First-principles data

crystal	space group	system	observed	theory	volume [Å³ per atom]
monoclinic Au2GeHgS3Se	#8	-	-	DFT (PBEsol)	23
tetragonal Mg2PdPt9	#123	-	-	DFT (PBEsol)	15
VWMoPd	P4/nmm	-	-	r2SCAN meta-GGA	15
monoclinic Ca2O10P2U	#12	-	-	r2SCAN meta-GGA	13
hexagonal Fe3In	#194	spins parallel	-	rev-vdW-DF2	14
BaLuLiTe3	P21/m	-	-	PET-MAD-S 1.6+D3(BJ) (machine-learned potential)	32
orthorhombic AsGaIn3P3	#38	-	-	r2SCAN meta-GGA	25
In3AuO6	P-1	at 2 GPa	-	DFT (PBEsol)	12
triclinic C10H4O2S4	#2	-	volume 12.97 Å³/atom (173 K, diffraction)	r2SCAN+D3(BJ)	13
monoclinic CrN4NbTi2	#8	spins up-up-down	-	r2SCAN meta-GGA	10
rhombohedral Hg2S2Te3Zn3	#160	-1.5% uniaxial strain along [1-100]	-	Stillinger-Weber (force field)	27
hexagonal C2MgSiTi4	#187	-	-	r2SCAN+SOC	14